Formula, Space group, Case, Theory, Remark, Result, observed
tetragonal Pb2ZrSnO6 (lead zirconium tin oxide), "P4mm, No. 99", -, DFT-PBE, -, calculated electronic band gap 2.25 eV, -
rhombohedral NaKCl2 (sodium potassium chloride), "R-3m, No. 166", -, LAK, -, average volume per atom 25.6 Å³/atom, -
HfZrN2, P-6m2, -, LAK, -, E_f -1.79 eV atom⁻¹, -
trigonal CdHgSe2 (cadmium mercury selenide), "P3m1, No. 156", -, DFT-PBEsol, without LO-TO splitting, maximum zone-center phonon frequency (no LO-TO splitting) 181 cm⁻¹, -
HfVTiO6, P3m1, at 15 GPa, PBEsol+U, -, density of states within about 0.2 eV of the Fermi energy 0.231 states/eV per atom; spin polarization ratio near the Fermi energy 100 %; largest single-site spin moment (m_max) 1.087 Bohr magnetons, -
monoclinic KFeSe2 (potassium iron selenide), "C2/c, No. 15", -, DFT (r2SCAN), not the ground state, total magnetic moment per atom 0.75 Bohr magnetons per atom, -
hexagonal Mn-Fe compound MnFe3, "P-6m2, No. 187", -, MEAM (force field), -, average volume per atom 11.9 Å³/atom, -
trigonal Ni-Cu-Al compound NiCuAl, "P3m1, No. 156", -, DFT-PBE, -, Fermi-level density of states 0.499 states/eV per atom; ⟨vF⟩ 5.218 10⁵ m/s, -
hexagonal RuPBr, "P-6m2, No. 187", P = 0.5 GPa, rVV10, -, lattice parameter a 3.469 Å; lattice parameter c 12.12 Å; ρ_calc 5.575 g/cm^3; average nearest-neighbor distance 2.571 Å; minimum first-shell distance around Br 2.734 Å; distance from Br to its farthest first-shell neighbor 2.734 Å, -
lead-tin yellow type I (Pb2SnO4), "P42/mbc, No. 135", -1.2% biaxial strain parallel to (100), DFT-PBE, -, average volume per atom 18.3 Å³/atom, -
MgZnO2, C2/m, -, DFT-PBEsol, -, calculated smallest direct gap 2.256 eV, "MgZnO2 (alloy, P63mc): band gap = 4.5 eV (film)"
rhombohedral In2GaAlP4 (indium gallium aluminum phosphide), "R3m, No. 160", -1.2% uniaxial strain parallel to [11-20], PET-MAD-S 1.6+D3(BJ) (machine-learned potential), -, average volume per atom 22.5 Å³/atom, -
hexagonal hafnium ditelluride (HfTe2), "P63/mmc, No. 194", -, rev-vdW-DF2, without LO-TO splitting, maximum zone-center phonon frequency (no LO-TO splitting) 183 cm⁻¹, -
tetragonal Hf4CN2, "I-4m2, No. 119", -, DFT (r2SCAN), -, average volume per atom 13.6 Å³/atom, -
orthorhombic VSi (vanadium silicide), "Cmmm, No. 65", constrained to the TiSi lattice, DFT-PBEsol, -, average nearest-neighbor distance 2.623 Å; mean bond length between the V site and its 12 nearest neighbours 2.718 Å, -
orthorhombic SnTiSi2O8, "Pmmm, No. 47", -, DFT-PBEsol, -, directionally averaged hole effective mass (harmonic mean) 1.648 m_0; Hill shear modulus 127.1 GPa; Hill Young's modulus EH 324.0 GPa; ν (Hill average) 0.275; polycrystalline longitudinal sound velocity 9.014 km s⁻¹, -
monoclinic GeSiN2O, "Cc, No. 9", -, DFT (LDA), -, lattice parameter a 9.096 Å; b-axis lattice constant 5.611 Å; lattice parameter c 4.963 Å; ρ_calc 3.795 g/cm^3; average nearest-neighbor distance 1.690 Å; cell angle beta (conventional cell) 90.72 degrees, -
rutile-type tungsten dioxide, -, -, DFT-PBE, -, ρ_calc 10.63 g/cm^3; average nearest-neighbor distance 1.983 Å; lattice parameter a 4.994 Å; lattice parameter c 2.703 Å; mean bond length between the W site and its 6 nearest neighbours 2.031 Å, WO2 (P21/c): density = 10.8 g/cm³
trigonal Bi2Te (bismuth telluride), "P-3m1, No. 164", constrained to the Bi2Se lattice, PBE+D3(BJ), -, density of states within about 0.4 eV of the Fermi energy 0.423 states/eV per atom, -
trigonal W2MoCrN4 (tungsten molybdenum chromium nitride), "P-3m1, No. 164", -3% uniaxial strain parallel to [0001], DFT (r2SCAN), doubtful, ΔE vs. the undeformed cell 19.28 meV/atom; longitudinal stress in uniaxial tension (+) or compression (−) -21.70 GPa, -
Fe3Co6InAl2, Immm, -, DFT-PBEsol, -, average volume per atom 11.7 Å³/atom, -
orthorhombic PbZnCd3SeTe4, "C222, No. 21", -, DFT-PBEsol, -, calculated electronic band gap 0.19 eV, -
Nb2CoNiSi2, R-3m, -, SevenNet-l3i5 (machine-learned potential), -, Hill shear modulus 44.11 GPa; Hill Young's modulus EH 122.0 GPa; stiffness matrix element C11 229.4 GPa; stiffness matrix element C12 158.3 GPa; stiffness matrix element C13 144.7 GPa; stiffness matrix element C33 210.9 GPa, -
rhombohedral Be2KBO3F2, "R-3c, No. 167", "+2.4% uniaxial deformation along [0001], cell otherwise fixed", DFT-PBEsol, -, average nearest-neighbor distance 1.603 Å; minimum first-shell distance around F 1.536 Å; distance from F to its farthest first-shell neighbor 1.536 Å, -